formula & space group & system & experiment & method & remark & result \\
\hline
chalcopyrite CuInSe$_2$ & I-42d, no. 122 & [001] axis strained uniaxially by -2% & unstrained CuInSe2 (I-42d): density = 5.65 g/cm³ (298 K); unstrained CuInSe2 (chalcopyrite, I-42d): a = 5.79, c = 11.62 Å & GGA-PBE & - & lattice parameter a 5.915 angstrom; c lattice constant 11.57 angstrom; volumetric mass density 5.516 g cm⁻³; mean nearest-neighbor separation 2.494 angstrom; minimum distance from Se to its nearest neighbors 2.440 angstrom; longest Se bond length in the first coordination shell 2.654 angstrom \\
InGaScAlO$_6$ & R3, no. 146 & [0001] axis strained uniaxially by -1% & - & GGA-PBEsol & - & lattice parameter a 5.181 angstrom; c lattice constant 13.61 angstrom; volumetric mass density 5.549 g cm⁻³; mean nearest-neighbor separation 1.962 angstrom; minimum distance from Ga to its nearest neighbors 1.964 angstrom; longest Ga bond length in the first coordination shell 2.107 angstrom \\
YSc & P-6m2 & - & - & GGA-PBEsol & - & lattice parameter a 3.445 angstrom; c lattice constant 5.326 angstrom; volumetric mass density 4.060 g cm⁻³; mean nearest-neighbor separation 3.324 angstrom; minimum distance from Y to its nearest neighbors 3.324 angstrom; longest Y bond length in the first coordination shell 3.445 angstrom \\
ordered Zr$_{0.5}$Ti$_{0.5}$O$_2$ & P-4m2, no. 115 & - & Zr0.5Ti0.5O2 (orthorhombic, Pbcn): density = 5.06 g/cm³ & GGA-PBE & - & lattice parameter a 3.516 angstrom; c lattice constant 5.273 angstrom; volumetric mass density 5.173 g cm⁻³; mean nearest-neighbor separation 1.992 angstrom; minimum distance from O to its nearest neighbors 1.963 angstrom; longest O bond length in the first coordination shell 2.021 angstrom \\
ordered Cd$_{0.5}$Zn$_{0.5}$Te & R3m, no. 160 & (0001) in-plane biaxial strain of +1% & - & GGA-PBE & - & lattice parameter a 4.562 angstrom; c lattice constant 22.13 angstrom; volumetric mass density 5.409 g cm⁻³; mean nearest-neighbor separation 2.734 angstrom; minimum distance from Zn to its nearest neighbors 2.675 angstrom; longest Zn bond length in the first coordination shell 2.752 angstrom \\
MnPS$_3$ & C2/m, no. 12 & - & a = 6.077, b = 10.55, c = 6.805 Å (monoclinic layered, powder XRD, on the paper's own axes) & rVV10 & not the ground state & lattice parameter a 6.101 angstrom; b 10.56 angstrom; c lattice constant 6.771 angstrom; volumetric mass density 2.904 g cm⁻³; mean nearest-neighbor separation 2.172 angstrom; angle β between the conventional lattice vectors a and c 107.4 deg \\
ordered Na$_{0.5}$Li$_{0.5}$TaO$_3$ & R3, no. 146 & [1-100] axis strained uniaxially by +3% & - & GGA-PBEsol & - & lattice parameter a 5.462 angstrom; c lattice constant 13.64 angstrom; volumetric mass density 7.014 g cm⁻³; mean nearest-neighbor separation 1.994 angstrom; minimum distance from O to its nearest neighbors 1.925 angstrom; longest O bond length in the first coordination shell 2.370 angstrom \\
La$_2$CdGeO$_6$ & P4/mmm, no. 123 & - & - & GGA-PBEsol & - & lattice parameter a 4.040 angstrom; c lattice constant 7.956 angstrom; volumetric mass density 7.145 g cm⁻³; mean nearest-neighbor separation 2.098 angstrom \\
PtNiAl2 & Pmn21 & -3% biaxial strain in the (100) plane & - & GGA-PBEsol & - & lattice parameter a 4.228 angstrom; b 4.978 angstrom; c lattice constant 4.991 angstrom; volumetric mass density 9.728 g cm⁻³; mean nearest-neighbor separation 2.444 angstrom; minimum distance from Pt to its nearest neighbors 2.469 angstrom \\
Ta$_3$V$_7$Ge$_6$ & P-62m, no. 189 & - & - & GGA-PBEsol & - & lattice parameter a 7.358 angstrom; c lattice constant 4.941 angstrom; volumetric mass density 9.572 g cm⁻³; mean nearest-neighbor separation 2.512 angstrom \\
InGa4P3As2 & R3m & +3% uniaxial strain along [0001] & - & GGA-PBE & - & lattice parameter a 3.997 angstrom; c lattice constant 51.00 angstrom; volumetric mass density 4.493 g cm⁻³; mean nearest-neighbor separation 2.464 angstrom; minimum distance from P to its nearest neighbors 2.431 angstrom; longest P bond length in the first coordination shell 2.618 angstrom \\
ZrAlB4 & Pmmm & +2% biaxial strain in the (001) plane & - & GGA-PBE & - & lattice parameter a 3.174 angstrom; b 3.492 angstrom; c lattice constant 5.278 angstrom; volumetric mass density 4.582 g cm⁻³; mean nearest-neighbor separation 2.000 angstrom; minimum distance from Zr to its nearest neighbors 2.494 angstrom \\
layered lithium cobaltate & R$\bar{3}$m & +1.5% [0001] uniaxial strain & unstrained LiCoO2 (R-3m): a = 2.81, c = 14.072 Å (powder, annealed at 900 C with 0.3 wt% MgCO3, Mg near surface, XRD), density = 5.03 g/cm³ & GGA-PBE & - & lattice parameter a 2.842 angstrom; c lattice constant 14.22 angstrom; volumetric mass density 4.903 g cm⁻³; mean nearest-neighbor separation 1.981 angstrom; minimum distance from Li to its nearest neighbors 2.122 angstrom; longest Li bond length in the first coordination shell 2.122 angstrom \\
Ba$_2$CdTeS$_6$ & I4/m, no. 87 & P = 3 GPa & - & GGA-PBEsol & - & lattice parameter a 6.562 angstrom; c lattice constant 11.28 angstrom; volumetric mass density 4.833 g cm⁻³; mean nearest-neighbor separation 2.656 angstrom; minimum distance from Te to its nearest neighbors 2.556 angstrom; longest Te bond length in the first coordination shell 2.648 angstrom \\
Cd2Zn2S3Se & P3m1 & +1.5% biaxial strain in the (0001) plane & - & GGA-PBEsol & - & lattice parameter a 4.055 angstrom; c lattice constant 13.03 angstrom; volumetric mass density 4.750 g cm⁻³; mean nearest-neighbor separation 2.433 angstrom; minimum distance from Zn to its nearest neighbors 2.314 angstrom; longest Zn bond length in the first coordination shell 2.466 angstrom \\
GeO$_2$ & Cc, no. 9 & - & GeO2 (phase not stated): density = 4.228 g/cm³ (298 K) & GGA-PBE & - & lattice parameter a 5.199 angstrom; b 9.032 angstrom; c lattice constant 8.639 angstrom; volumetric mass density 3.427 g cm⁻³; mean nearest-neighbor separation 1.760 angstrom; angle β between the conventional lattice vectors a and c 91.36 deg \\
Sr2ZrRuO6 & I4/m & - & - & r²SCAN & - & lattice parameter a 5.667 angstrom; c lattice constant 8.123 angstrom; volumetric mass density 5.901 g cm⁻³; mean nearest-neighbor separation 2.125 angstrom \\
cubic K$_2$SiF$_6$ & - & - & a = 8.13 Å (powder, Debye-Scherrer X-ray diffraction), density = 2.665 g/cm³ (hieratite) & GGA-PBE & - & lattice parameter a 8.261 angstrom; volumetric mass density 2.595 g cm⁻³; mean nearest-neighbor separation 1.992 angstrom; minimum distance from Si to its nearest neighbors 1.720 angstrom; longest Si bond length in the first coordination shell 1.720 angstrom \\
Al3PAs2 & Imm2 & - & - & GGA-PBEsol & - & lattice parameter a 3.966 angstrom; b 11.90 angstrom; c lattice constant 5.609 angstrom; volumetric mass density 3.284 g cm⁻³; mean nearest-neighbor separation 2.401 angstrom \\
NaAgClI & P4/mmm & - & - & GGA-PBEsol & - & lattice parameter a 4.089 angstrom; c lattice constant 6.151 angstrom; volumetric mass density 4.735 g cm⁻³; mean nearest-neighbor separation 2.891 angstrom \\
TbMn$_6$P$_4$ & P-6m2, no. 187 & - & - & GGA-PBE & - & lattice parameter a 6.852 angstrom; c lattice constant 3.420 angstrom \\
Ga2SeS & P3m1 & +1% uniaxial strain along [1-100] & - & PBE+D3(BJ) & - & lattice parameter a 3.719 angstrom; c lattice constant 31.24 angstrom; volumetric mass density 4.474 g cm⁻³; mean nearest-neighbor separation 2.419 angstrom; minimum distance from Se to its nearest neighbors 2.460 angstrom; longest Se bond length in the first coordination shell 2.467 angstrom \\
HoCo2As2 & P4/nmm & - & - & GGA-PBE & - & lattice parameter a 4.082 angstrom; c lattice constant 9.378 angstrom \\
Mo2SSe3 & P-3m1 & -0.8% biaxial strain in the (0001) plane & - & PBE+D3(BJ) & - & lattice parameter a 3.218 angstrom; c lattice constant 25.23 angstrom; volumetric mass density 6.764 g cm⁻³; mean nearest-neighbor separation 2.481 angstrom; minimum distance from Mo to its nearest neighbors 2.406 angstrom; longest Mo bond length in the first coordination shell 2.524 angstrom \\
CdZnSi & P-6m2 & - & - & GGA-PBE & - & lattice parameter a 4.205 angstrom; volumetric mass density 5.864 g cm⁻³; mean nearest-neighbor separation 2.621 angstrom; minimum distance from Si to its nearest neighbors 2.428 angstrom; longest Si bond length in the first coordination shell 2.483 angstrom \\
AuCuSn2 & P-3m1 & -1.6% biaxial strain in the (0001) plane & unstrained AuCuSn2 (P-3m1): a = 4.26, c = 5.269 Å (single crystal, X-ray diffraction) & GGA-PBE & - & lattice parameter a 4.241 angstrom; c lattice constant 5.400 angstrom; volumetric mass density 9.831 g cm⁻³; mean nearest-neighbor separation 2.719 angstrom; minimum distance from Cu to its nearest neighbors 2.700 angstrom; longest Cu bond length in the first coordination shell 2.737 angstrom \\
CrFeO$_3$ & R-3, no. 148 & [0001] axis strained uniaxially by +1.2% & unstrained CrFeO3 (R-3c): density = 5 g/cm³ & GGA-PBE & - & lattice parameter a 5.013 angstrom; c lattice constant 13.89 angstrom; volumetric mass density 5.137 g cm⁻³; mean nearest-neighbor separation 1.942 angstrom; minimum distance from O to its nearest neighbors 1.939 angstrom; longest O bond length in the first coordination shell 2.251 angstrom \\
ordered In$_{0.5}$Al$_{0.5}$N & Pmc2$_1$, no. 26 & (001) in-plane biaxial strain of +2.4% & - & GGA-PBE & - & lattice parameter a 3.401 angstrom; b 5.956 angstrom; c lattice constant 5.347 angstrom; volumetric mass density 5.207 g cm⁻³; mean nearest-neighbor separation 1.991 angstrom; minimum distance from Al to its nearest neighbors 1.904 angstrom \\
GeSi$_2$O$_6$ & C222, no. 21 & - & - & GGA-PBEsol & - & lattice parameter a 5.143 angstrom; b 9.049 angstrom; c lattice constant 5.669 angstrom; volumetric mass density 2.830 g cm⁻³; mean nearest-neighbor separation 1.630 angstrom; minimum distance from O to its nearest neighbors 1.615 angstrom \\
LaCr4Si2 & Pnnm & - & - & GGA-PBE & - & lattice parameter a 6.873 angstrom; b 15.71 angstrom; c lattice constant 4.066 angstrom \\
beta-NaS & P63/mmc & -0.5% biaxial strain in the (0001) plane & unstrained NaS (β, Li2O2 type, P63/mmc): a = 4.494, c = 10.228 Å (X-ray diffraction), density = 2.05 g/cm³ & GGA-PBEsol & - & lattice parameter a 4.433 angstrom; c lattice constant 10.06 angstrom; volumetric mass density 2.135 g cm⁻³; mean nearest-neighbor separation 2.508 angstrom; minimum distance from Na to its nearest neighbors 2.778 angstrom; longest Na bond length in the first coordination shell 2.935 angstrom \\
ordered MgGe$_{0.5}$Si$_{0.5}$N$_2$ & I-4, no. 82 & P = 5 GPa & - & GGA-PBEsol & - & lattice parameter a 4.625 angstrom; c lattice constant 8.115 angstrom; volumetric mass density 3.928 g cm⁻³; mean nearest-neighbor separation 1.840 angstrom; minimum distance from N to its nearest neighbors 1.746 angstrom; longest N bond length in the first coordination shell 2.074 angstrom \\